First-principles data

| Compound | Symmetry | System | Functional | Remark | Result | experimental value |
|---|---|---|---|---|---|---|
| CoNiGe2 | Pmc21 | +1% uniaxial strain along [010] | r2SCAN | - | calculated band gap 0.00 eV | - |
| ordered Mo0.75W0.25Se2 | Imm2, orthorhombic | - | r²SCAN+rVV10 | - | lattice constant a 3.309 Å; lattice constant b 26.26 Å; lattice constant c 5.732 Å; density 7.358 g/cm³; mean distance to the nearest neighbour 2.531 Å | - |
| GaCu2Zn | P4/mmm, tetragonal | in the unit cell of NiCu2Zn | PBE | without LO-TO splitting | highest zone-center phonon frequency 263 cm-1 | - |
| zinc blende ZnO | - | - | PBE0 | - | calculated smallest direct gap 3.068 eV | band gap = 3.27 eV (zinc blende) |
| ordered In0.5Ga0.5S | P-6m2, hexagonal | - | PBE+D3 | - | volume 24.1 Å³/atom | - |
| NaInS2 | Pna21, orthorhombic | - | PBEsol | - | lowest optical phonon at the zone centre (negative if imaginary) 47.80 cm⁻¹; mean electronic relative permittivity 4.545; long-wavelength refractive index (mean over directions) 2.132 | - |
| lithium cobaltate (LiCoO2) | P4/mmm, tetragonal | - | PBE | - | net magnetic moment 0.64 μB/atom | - |
| ordered Hf0.25Zr0.75O2 | P-4m2, tetragonal | +3% biaxial strain parallel to (001), zero out-of-plane strain | PBEsol | - | energy relative to the unstrained cell 34.19 meV/atom; mean in-plane stress, positive in tension 16.04 GPa | - |
| GeSiC2 | P63mc | - | PET-OMat-S+D3(BJ) (machine-learned potential) | - | formation energy 0.03 eV/atom | - |
| A-type scandium(III) oxide | - | - | HSE06 | - | calculated smallest direct gap 5.539 eV | Sc2O3 (cubic, Ia-3): band gap = 6.0 eV |
| half-Heusler ScNiBi | F-43m, cubic | (001) biaxial strain, ε = -0.8% | PBE | - | lowest optical phonon at the zone centre (negative if imaginary) 172.4 cm⁻¹ | - |
| CdCoTe2 | Cm | - | PBEsol | - | density 6.359 g/cm³; mean distance to the nearest neighbour 2.557 Å; lattice constant a 7.284 Å; lattice constant b 4.297 Å; lattice constant c 7.482 Å; β of the conventional cell 107.9 ° | - |
| FeNiBP | Pm | at 8 GPa | LDA | - | density of states within about 0.2 eV of the Fermi level 0.544 states/eV per atom | - |
| Mn6AlBSb | P-6, hexagonal | - | LDA | - | density of states within about 0.2 eV of the Fermi level 1.142 states/eV per atom; spin polarisation near the Fermi level 31.58 %; largest spin moment on one atom 2.189 μB | - |
| GaS | R-3m | +1.2% biaxial strain in the (0001) plane | r²SCAN+rVV10 | - | volume 22.0 Å³/atom | unstrained GaS (P63/mmc): volume = 21.57 Å³/atom (diffraction) |
| rutile titanium(IV) oxide | P42/mnm, tetragonal | (001) biaxial strain, ε = -1.5% | r2SCAN | without LO-TO splitting | highest zone-center phonon frequency 840 cm-1 | unstrained TiO2 (rutile, P42/mnm): highest zone-centre phonon = 826 cm⁻¹ (Raman-active B2g mode) |